RuFeMn₄Ti₆ (space group I4/mmm)
functional: r2SCAN meta-GGA
remark: doubtful
V/N: 13.7 Å3/atom

fergusonite lanthanum niobate, +2% biaxial strain in the (010) plane, other dimensions held
functional: r2SCAN meta-GGA
static dielectric constant: 21.6
experiment: unstrained LaNbO4 (C2/c): static permittivity = 20 (ceramic, microwave frequency)

PtRbF₆ (space group R-3m)
functional: DFT (PBEsol)
remark: without LO-TO splitting
highest optical phonon frequency at Γ: 619 cm⁻¹
experiment: PtRbF6 (R-3): highest zone-centre phonon = 639 cm⁻¹ (powder, 295 K, Raman)

Sn₃GeO₈ (space group P-4m2), -2% biaxial strain in the (110) plane
functional: r2SCAN meta-GGA
E(ε) − E(0): 6.857 meV atom⁻¹
mean in-plane stress σ∥ (positive = tensile): -4.319 GPa

YPtSb (space group F-43m)
functional: DFT (PBEsol)
G_VRH: 53.27 GPa
polycrystalline Young's modulus (Hill): 137.7 GPa
elastic stiffness coefficient c11: 180.2 GPa
elastic stiffness coefficient c12: 75.93 GPa
elastic stiffness coefficient c44: 54.04 GPa
Poisson's ratio (Voigt–Reuss–Hill average): 0.293

SnLa₂SrO₆ (space group R3)
functional: r2SCAN meta-GGA
remark: without LO-TO splitting
highest optical phonon frequency at Γ: 599 cm⁻¹

AgYSeS (space group P3m1), +1% biaxial strain in the (0001) plane
functional: r2SCAN meta-GGA
V/N: 25.1 Å3/atom

W₂S₃Te (space group P3m1), +2% uniaxial strain along [11-20], other dimensions held
functional: r2SCAN+rVV10
computed Eg (direct): 0.887 eV

LaYBi2 (space group R-3m)
functional: r2SCAN meta-GGA
density of states N(E) averaged over approximately EF ± 0.2 eV: 0.105 states/eV per atom

AuLaTe₂ (space group Pnnm)
functional: DFT (PBEsol)
E_form: -0.89 eV atom⁻¹

FePb₂O₂F₂ (space group I4/mmm)
functional: WC
density of states N(E) averaged over approximately EF ± 0.2 eV: 0.308 states/eV per atom
spin polarisation near the Fermi level: -76.10 %
maximum spin magnetic moment on a single atom: 3.035 Bohr magnetons

CuAl2-type Ta2Ni (space group I4/mcm)
functional: mBEEF
density of states N(E) averaged over approximately EF ± 0.2 eV: 0.965 states/eV per atom

Cu₂TlKBrCl₃ (space group P1)
functional: HSE06 hybrid DFT
remark: doubtful
energy of mixing ΔE_mix (reference states: KTlCu₂Cl₄ and KTlCu₂Br₄, both in space group I222): 2.864 meV atom⁻¹

Mg₂BaO₃ (space group Immm)
functional: DFT (PBEsol)
G_VRH: 66.80 GPa
polycrystalline Young's modulus (Hill): 168.0 GPa
Poisson's ratio (Voigt–Reuss–Hill average): 0.257
longitudinal sound velocity vl (polycrystalline): 6.427 km/s
speed of sound (shear waves, polycrystal): 3.673 km/s

Zr₃N₂ (space group R3m)
functional: HSE06 hybrid DFT
density of states N(E) averaged over approximately EF ± 0.2 eV: 0.547 states/eV per atom

SnGa₂Al₂As₂Se (space group C2)
functional: r2SCAN meta-GGA
maximum zone-centre vibrational frequency of the computational cell: 352.5 cm⁻¹
energy of mixing ΔE_mix (reference states: Ga₄SnAs₂Se and Al₄SnAs₂Se, both in space group I-42m): -1.086 meV atom⁻¹

TiK₂TeO₆ (space group Fm-3m)
functional: MACE-MPA-0 (machine-learned potential)
remark: without LO-TO splitting
highest optical phonon frequency at Γ: 741 cm⁻¹

Ga₃AgAs₂Se₂ (space group P-4m2)
functional: DFT-LDA
V/N: 23.1 Å3/atom

AuAg₂LiNa₂C₆ (space group C2)
functional: BLYP
remark: doubtful
conduction-band effective mass: 0.43 mₑ

InPS₃Se (space group P1), +3% uniaxial strain along [001], other dimensions held
functional: r2SCAN meta-GGA
lowest zone-center optical phonon frequency (negative if imaginary): 62.51 cm⁻¹
average ε∞: 5.272
zero-frequency electronic refractive index (directional average): 2.296

AgLaTe (space group P4/nmm), +0.75% uniaxial strain along [100]
functional: r2SCAN meta-GGA
density of states N(E) averaged over approximately EF ± 0.2 eV: 0.223 states/eV per atom
E(ε) − E(0): 0.211 meV atom⁻¹
uniaxial stress (tension positive): 0.315 GPa

CaBaS₂ (space group R-3m)
functional: PET-MAD-S 1.6 (machine-learned potential)
V/N: 27.9 Å3/atom

ZnHgCd₂Te₄ (space group P3m1)
functional: r2SCAN meta-GGA
lowest zone-center optical phonon frequency (negative if imaginary): 19.93 cm⁻¹
mean phonon thermal conductivity κph at a temperature of 300 K: 1.795 W/(m K)
κL (⊥ c, 300 K): 1.990 W/(m K)
c-axis lattice thermal conductivity at 300 K: 1.407 W/(m K)
orientation-averaged phonon thermal conductivity at 300 K for isotopically pure material: 1.813 W/(m K)

lanthanum yttrium oxide (space group P-3m1), +2% uniaxial strain along [0001]
functional: r2SCAN meta-GGA
lowest zone-center optical phonon frequency (negative if imaginary): 67.42 cm⁻¹
mean phonon thermal conductivity κph at a temperature of 300 K: 2.847 W/(m K)
κL (⊥ c, 300 K): 2.964 W/(m K)
c-axis lattice thermal conductivity at 300 K: 2.614 W/(m K)
orientation-averaged phonon thermal conductivity at 300 K for isotopically pure material: 2.848 W/(m K)